Computed values

tetragonal NaYTe₄O₁₀ [No. 133] | DFT-r2SCAN | theoretical bandgap energy: 3.73 eV
Pb5Ge3O11 [P3] | DFT-r2SCAN | E_form: -1.55 eV per atom
CaGeO₃ perovskite [No. 62] | optB88-vdW | effective isotropic shear modulus μ: 103 GPa | polycrystalline Young's modulus E: 257 GPa | isotropic Poisson ratio ν: 0.252 | elastic constant C11: 292 GPa | elastic constant C12: 108 GPa | elastic constant C13: 103 GPa [observed: shear modulus = 109.5 GPa (ultrasonic interferometry with synchrotron X-rays)]
Cu2MnAl Heusler alloy [Fm-3m] | DFT-HSE06 | E_form: -0.21 eV per atom
orthorhombic GdNi [No. 63] | r2SCAN+D3 | a-axis lattice constant: 3.736 angstrom | unit cell dimension b: 10.256 angstrom | c lattice constant: 4.152 angstrom [observed: a = 3.764, b = 10.329, c = 4.242 Å (diffraction, on the paper's own axes)]
hexagonal CrH [No. 194] | r2SCAN+D4 | V/N: 7.7 Å³/atom
alpha-CoI₂ | revPBE (remark: it relaxed far from the starting structure) | E_form: -0.01 eV per atom [observed: formation enthalpy = -88.7 kJ/mol (298 K)]
half-Heusler LiCdP | revPBE | E_form: -0.47 eV per atom
chalcopyrite ZnGeP₂ | r2SCAN+rVV10 | theoretical E_g (direct): 1.56 eV [observed: smallest direct gap = 2.34 eV (chalcopyrite, 298 K, at Gamma)]
Nowotny–Juza LiZnP | HSEsol | E_form: -0.64 eV per atom
tetragonal TlInTe₂ [No. 140], r2SCAN+rVV10 optimized structure | HSE06 with spin-orbit coupling | theoretical bandgap energy: 0.84 eV [observed: band gap = 0.86 eV (indirect)]
spessartine (Mn₃Al₂Si₃O₁₂) | AM05 | elastic constant C33: 279 GPa | elastic constant C44: 79.8 GPa | elastic constant C66: 79.8 GPa [observed: C44 = 95 GPa (295 K, Brillouin scattering)]